(ClO2)SbF6 (P2/c): theory against experiment

Volume. Calculations give 13.92 Å³/atom with r2SCAN+rVV10. Measurements give 14.86 Å³/atom (100 K, diffraction).